First-principles data

GGA-PBEsol gives cubic Sr2TiGeO6 (space group Fm-3m, cubic) an E_f of -2.85 eV atom⁻¹.
PET-OMat-S (machine-learned potential) predicts that an atomically thin sheet of indium(III) chloride has an E_f of -1.32 eV atom⁻¹.
MACE-MPA-0 (machine-learned potential) predicts that ZnPbS2 (space group P4mm) has an E_f of -0.38 eV atom⁻¹.
rVV10 gives hexagonal HgGaSSe (space group P-6m2, hexagonal) an E_f of -0.23 eV atom⁻¹.
PBE+U gives tetragonal K2MgNiF6 (space group P4/mmm, tetragonal) an E_f of -3.12 eV atom⁻¹.
GGA-PBEsol gives tetragonal Zr4CoCu (space group I422, tetragonal) an E_f of -0.19 eV atom⁻¹.
GGA-PBE predicts that tetragonal Na2MnZnAs2 (space group P-4m2, tetragonal) has an E_f of -0.41 eV atom⁻¹.
PBEsol+D3 gives spinel silicon nitride (remark: doubtful: it includes the strain energy of another functional's geometry) an E_f of -1.42 eV atom⁻¹. In the lab, Si3N4 (Fd-3m) shows a formation enthalpy of -776 kJ/mol (powder, oxide melt drop solution calorimetry).
optB88-vdW gives monoclinic ScVMo2 (space group P2/m, monoclinic) (remark: doubtful: it includes the strain energy of another functional's geometry) an E_f of 0.10 eV atom⁻¹.
SevenNet-l3i5+D3(BJ) (machine-learned potential) predicts that Ba2SnTiO6 (space group P4/mmm) (started as Pmmm) has an E_f of -2.75 eV atom⁻¹.
WC predicts that trigonal Cu2GaScO4 (space group P-3m1, trigonal) (remark: doubtful: it includes the strain energy of another functional's geometry) has an E_f of -1.87 eV atom⁻¹.
GGA-PBE predicts that HfNbIr2O8 (space group C2/m) has an E_f of -1.92 eV atom⁻¹.